DFT results

| Compound | Space group | Case | Functional | Remark | Result | experiment |
|---|---|---|---|---|---|---|
| FeS | P4/nmm | +2% uniaxial strain along [100] | HSE06+D3(BJ) | - | volume 14.7 Å³/atom | unstrained FeS (P4/nmm): volume = 17.03 Å³/atom (298 K, diffraction) |
| potassium rubidium chloride (K₃RbCl₄) | Cmmm | - | HSE06+BSE | - | binding energy of the lowest direct exciton 1.139 eV; energy of the lowest bright exciton 5.186 eV; refractive index at 589 nm with excitons 1.702 | - |
| Ti₂Sn₂TeS₃Se₄ | P1 | - | optB86b-vdW | - | theoretical band gap 0.45 eV | - |
| potassium platinum selenide (K₂PtSe₂) | Immm | shear strain of +1.5% between the [100] and [010] directions | DFT (r2SCAN) | - | energy relative to the unstrained cell 0.385 meV/atom; shear stress 0.303 GPa | - |
| Mn2GeS4 | I-42m | - | DFT (PBEsol) | - | volume 20.6 Å³/atom | Mn2GeS4 (Pnma): volume = 20.55 Å³/atom (diffraction) |
| CdZn₄Se₄Te | Imm2 | at a pressure of 1.5 GPa | hybrid DFT (HSE06) | - | lattice constant a 4.104 Å; lattice constant b 4.123 Å; lattice constant c 29.23 Å; density 5.490 g/cm³; mean distance to the nearest neighbour 2.496 Å; shortest distance from Se to its first shell of neighbours 2.464 Å | - |
| FeCuO | P4/nmm | - | LDA+U | not the ground state | net magnetic moment 1.35 μB/atom | - |
| Nb2CuCS2 | P3m1 | at 2.5 GPa | DFT (r2SCAN) | - | volume 14.5 Å³/atom | - |
| In5P4Sb | Imm2 | - | hybrid DFT (HSE06) | - | theoretical band gap 0.62 eV | - |
| Sr3Ca3Pt3AgAu2 | C2 | - | AM05 | - | volume 25.3 Å³/atom | - |
| Ca₂SiSe₂S₂ | Cc | - | r2SCAN+D3(BJ) | - | hole mass (harmonic mean over directions) 1.171 m_e | - |
| Na4HClBr2 | P2/m | - | DFT (PBEsol) | - | hole mass (harmonic mean over directions) 2.055 m_e | - |
| Au₂ZnSiS₂Te₂ | C2 | - | DFT (r2SCAN) | - | mean electron effective mass 0.25 m_e | - |
| nickel silver antimonide (Ni₆AgSb) | P-6m2 | - | hybrid DFT (HSE06) | - | theoretical band gap 0.00 eV | - |
| AgIn₂Au intermetallic | I4mm | - | DFT (PBEsol) | - | bulk modulus 68 GPa | - |
| AgCu₄In intermetallic | F-43m | - | DFT (PBEsol) | - | volume 13.8 Å³/atom | - |
| Y4Bi3Sb | Cmmm | - | DFT (LDA) | - | density of states within about 0.2 eV of the Fermi level 0.149 states/eV per atom | - |
| SbScSe2Te | Cm | - | rVV10 | - | volume 28.7 Å³/atom | - |
| CuAlTe2 | Pm | - | MS1 | doubtful: it includes the strain energy of another functional's geometry | formation energy -0.31 eV/atom | - |
| Cd₂Gd₂NiPtGe₄ | C222 | - | PBEsol+U | doubtful: it includes the strain energy of another functional's geometry | energy of mixing from CdGdPtGe2 and CdGdNiGe2 in the I-4m2 structure -4.218 meV/atom | - |
| ScHfNi intermetallic | P4/nmm | - | DFT (r2SCAN) | - | resistivity times mean free path, ρλ (along c) 14.20 10⁻¹⁶ Ω m² | - |
| CaLa₂Au intermetallic | R-3m | - | optB88-vdW | doubtful: it includes the strain energy of another functional's geometry | formation energy -0.29 eV/atom | - |
| Cu₂CdSiS₄ | Pmn2₁ | at a pressure of 5 GPa | AM05 | - | volume 18.0 Å³/atom | Cu2CdSiS4 (Pmn21) at ambient pressure: volume = 19.24 Å³/atom (diffraction) |
| 1T-niobium(IV) telluride | - | [11-20] axis strained uniaxially by +1.5% | HSE12 | - | density of states within about 0.2 eV of the Fermi level 0.496 states/eV per atom; mean Fermi velocity 5.783 10⁵ m/s | - |